r2SCAN+D3(BJ) gives C<sub>14</sub>H<sub>4</sub>S<sub>12</sub> (space group P2<sub>1</sub>, No. 4) a formation energy of 0.23 eV per atom. r2SCAN meta-GGA predicts that Sc<sub>3</sub>Hf<sub>2</sub>TaRu<sub>6</sub> (space group Cmmm, No. 65) has an elastic Debye temperature of 394.7 K. r2SCAN meta-GGA predicts that Ag8Bi2Sb (space group C2/m) (on the lattice of Ag8Sn2Sb) has a mean distance to the nearest neighbour of 2.815 Å and a mean distance from the Bi site to its 8 nearest neighbours of 2.921 Å. HSE06 hybrid DFT gives YTaN<sub>2</sub>O (space group P4mm, No. 99) (at 2.5 GPa) a calculated smallest direct gap of 2.281 eV and a hole mass (harmonic mean over directions) of 0.469 m_e. Measurements on YTaN2O (alloy, Pnma) at ambient pressure find a band gap of 2.1 eV (diffuse reflectance). LAK predicts that In<sub>5</sub>GaP<sub>3</sub>Sb<sub>3</sub> (space group Pmm2, No. 25) has an onset of strong absorption (10 per μm) of 2.032 eV, a reflectance at 589 nm of 34.28 %, a refractive index at 589 nm of 3.742, a refractive index at 193 nm of 1.105 and an extinction coefficient at 193 nm of 2.293. PBEsol+D3 predicts that Mg<sub>2</sub>SnSiN<sub>4</sub> (space group I-42m, No. 121) has a calculated smallest direct gap of 1.966 eV. HSE06 hybrid DFT gives BaSrGe<sub>4</sub>O<sub>6</sub> (space group Amm2, No. 38) a volume of 17.4 Å³ per atom. DFT-LDA predicts that In<sub>2</sub>CuCrS<sub>4</sub> (space group Amm2, No. 38) has a volume of 21.5 Å³ per atom. rVV10 gives ZrMo2Se8 (space group P-3m1) a lowest optical phonon at the zone centre (negative if imaginary) of -30.53 cm⁻¹. optB88-vdW predicts that AgCu<sub>2</sub>AsSe<sub>4</sub> (space group P-42m, No. 111) has a density of states within about 0.2 eV of the Fermi level of 0.742 states/eV per atom. r2SCAN meta-GGA gives Mg<sub>4</sub>La<sub>2</sub>PtLi (space group Amm2, No. 38) a formation energy of -0.38 eV per atom. DFT (PBEsol) gives La4FeCuCo2Ge8 (space group Cm) (-1.5% biaxial strain in the (001) plane) a volume of 18.6 Å³ per atom. HSE06 hybrid DFT gives In<sub>3</sub>AlGa<sub>2</sub>P<sub>3</sub>Sb<sub>3</sub> (space group P31m, No. 157) (P31m order with 33% unlike pairs) a formation energy of -0.29 eV per atom. DFT (PBEsol) predicts that La<sub>3</sub>CuSnS<sub>7</sub> (space group P6<sub>3</sub>, No. 173) has a calculated band gap of 1.72 eV. r2SCAN meta-GGA gives Zr<sub>2</sub>Fe<sub>2</sub>In (space group P4/mbm, No. 127) a net magnetic moment of 0.67 μB per atom. WC gives SnHg<sub>3</sub>STe<sub>3</sub> (space group P3m1, No. 156) a density of states within about 0.2 eV of the Fermi level of 0.062 states/eV per atom. DFT-LDA gives Ti2Pt2In (space group P4/mbm) a density of states within about 0.2 eV of the Fermi level of 0.833 states/eV per atom. RPA@r2SCAN predicts that RhNi<sub>3</sub>Al<sub>4</sub> (space group P4/mmm, No. 123) has a formation energy of -0.72 eV per atom. r2SCAN+rVV10 predicts that SiMnSe<sub>4</sub> (space group C2/m, No. 12) (-1% biaxial strain in the (100) plane) has a net magnetic moment of 0.49 μB per atom. DFT (PBEsol) gives Ni<sub>2</sub>Co<sub>3</sub>Cu<sub>3</sub>Al<sub>2</sub> (space group Pm, No. 6) a formation energy of 0.06 eV per atom. DFT (PBEsol) gives LiNaAl<sub>2</sub>Se<sub>4</sub> (space group I-42m, No. 121) a volume of 24.6 Å³ per atom. HSE06 hybrid DFT gives BaSr<sub>3</sub>SeTe<sub>3</sub> (space group Amm2, No. 38) (+1% biaxial strain in the (010) plane) a calculated band gap of 2.50 eV. PET-MAD-S 1.6 (machine-learned potential) predicts that Sr<sub>2</sub>OPo (space group P4/nmm, No. 129) has an elastic constant C44 of 13.89 GPa and a Poisson's ratio (Hill average) of 0.303. MACE-MPA-0+D3(BJ) (machine-learned potential) predicts that PbZn<sub>7</sub>O<sub>8</sub> (space group P3m1, No. 156) has a shear modulus (Hill average) of 23.79 GPa, a Young's modulus (Hill average) of 66.59 GPa, an elastic constant C11 of 146.7 GPa, an elastic constant C12 of 97.82 GPa, an elastic constant C13 of 85.88 GPa and an elastic constant C33 of 162.7 GPa.